1. W₆C₅ (#12): r2SCAN+rVV10 density of states within about 0.4 eV of the Fermi level 0.322 states/eV per atom
2. fluorite-type Al2Cu (Fm-3m), Ge substituting for Al, 12.5% Ge: DFT (LDA) (remark: doubtful) density of states within about 0.4 eV of the Fermi level 0.289 states/eV per atom
3. WHfO₄ (#47): DFT-PBE density of states within about 0.4 eV of the Fermi level 0.496 states/eV per atom
4. β-diniobium carbide: optB88-vdW density of states within about 0.4 eV of the Fermi level 0.505 states/eV per atom
5. ordered Mo₀.₅W₀.₅Te₂, 2D form: DFT-PBEsol density of states within about 0.4 eV of the Fermi level 0.251 states/eV per atom, energy of mixing from MoTe2 and WTe2 as such sheets -0.314 meV/atom
6. PtPdSi (#119): revTPSS density of states within about 0.4 eV of the Fermi level 0.417 states/eV per atom
7. Ta2NbMo4 (Fmm2), W substituting for Mo (site 3 of 4), 25% W: DFT-PBE density of states within about 0.4 eV of the Fermi level 0.656 states/eV per atom
8. ordered Hf₀.₅Zr₀.₅S₁.₅Te₀.₅ (#156), As-for-S substitution (As_{S}) (site 3 of 3), As doping level: 8.33%: PBE+D3(BJ) density of states within about 0.4 eV of the Fermi level 0.242 states/eV per atom
9. HfNbW₂C₃ (#160), Mo-for-Nb substitution (Mo_{Nb}), 1 out of 4: DFT (LDA) density of states within about 0.4 eV of the Fermi level 0.340 states/eV per atom
10. ordered Si₀.₅Ge₀.₂₅Sn₀.₂₅ (#156): DFT (LDA) density of states within about 0.4 eV of the Fermi level 0.094 states/eV per atom
11. SrRuO₃ (SRO) (#140): DFT (r2SCAN) density of states within about 0.4 eV of the Fermi level 0.281 states/eV per atom, spin polarisation near the Fermi level -75.26 %, largest spin moment on one atom 1.114 μB [lab value: SrRuO3 (Pnma): ordered moment 1.4 μB (for Ru, neutron powder diffraction)]
12. FeCoPdNi (#47), Cu-for-Co substitution (Cu_{Co}), Cu doping level: 12.5%: DFT-PBEsol density of states within about 0.4 eV of the Fermi level 0.806 states/eV per atom, spin polarisation near the Fermi level -55.62 %, net spin moment of the cell 42.35 μB, largest spin moment on one atom 2.877 μB